First-principles data

Calculations on cubic NaTaO3 (space group Pm-3m) (+1% (001) biaxial strain) with DFT (LDA) yield a strain energy per atom of 3.808 meV/atom and a mean in-plane normal stress in the tension-positive convention of 5.263 GPa.
Calculations on Pb2ZrNbO6 (space group P4/mmm) (-1% (001) biaxial strain) with DFT-r2SCAN yield a lattice strain perpendicular to the (001) planes of 0.680 %.
With DFT-PBE, we obtain for Al4Nb3C6 (space group R-3m) an E_f of -0.3 eV/atom.
Calculations on CrSi2 (space group P6_422) with DFT-r2SCAN yield a V/N of 12 A^3/atom. Measurements on it find a volume of 12.02 Å³/atom (diffraction).
With DFT-PBEsol, we obtain for ordered Zr0.5Ti0.5S2 (space group P-4m2) (2 GPa) a relative volume variation of -1.873 %.
Calculations on ZnNi2O4 (space group Fd-3m) with DFT-PBEsol yield a density of 6.034 g cm⁻³, a nearest-neighbor distance averaged over all atoms of 1.940 Å and an a of 8.160 Å.
With GLLB-SC, we obtain for MgCd5S6 (space group P31m) a calculated smallest valence-to-conduction band gap at the same k-point of 2.927 eV.
Calculations on Co7PtPd6 (space group P4/mmm) with WC yield a mean density of states in a window of roughly ±0.4 eV centred on E_F of 1.210 states/eV per atom, a spin polarisation near the Fermi level of -70.89 % and a maximum site-projected spin moment of 1.914 Bohr magnetons.
With DFT-PBE, we obtain for InBPSb (space group R3m) a C13 of 30.58 GPa, a C33 of 169.3 GPa, a C44 of 35.88 GPa, a ν_H of 0.235, a hardness (Vickers, empirical estimate) of 6.699 GPa and a longitudinal acoustic velocity (polycrystalline average) of 4.978 km s⁻¹.
With PBE+D3(BJ), we obtain for ordered WSnS3.5Se0.5 (space group Cm) a calculated band gap of 0.0 eV.
Calculations on MgSc2S4 thiospinel (relaxed from I41/amd) with DFT (LDA) yield a V/N of 21 A^3/atom. Experiment gives it a volume of 21.43 Å³/atom (diffraction).
With DFT-PBEsol, we obtain for Na2AgI3 (space group P-3m1) a B_0 of 24 GPa.
Calculations on rock-salt ZnTe with DFT-r2SCAN yield a mean density of states in a window of roughly ±0.2 eV centred on E_F of 0.432 states/eV per atom and an average band velocity magnitude at E_F of 6.200 10⁵ m/s.
With DFT-PBE, we obtain for BaPd2SbBi (space group Pmm2) ((001) biaxial strain, ε_∥ = +2.4%, ε_⊥ = 0) a mean density of states in a window of roughly ±0.2 eV centred on E_F of 0.585 states/eV per atom, a strain energy per atom of 12.49 meV/atom and a mean in-plane normal stress in the tension-positive convention of 2.988 GPa.
Calculations on anatase HfO2 with MACE-MPA-0+D3(BJ) (machine-learned potential) yield a B_0 of 169 GPa. In experiments on HfO2 (PbCl2 type, Pnma), the bulk modulus is 340 GPa.
With DFT-PBEsol, we obtain for LiInAuSn (space group F-43m) a mean density of states in a window of roughly ±0.2 eV centred on E_F of 0.449 states/eV per atom, a C11 of 66.95 GPa, a C12 of 67.03 GPa and a C44 of 3.84 GPa.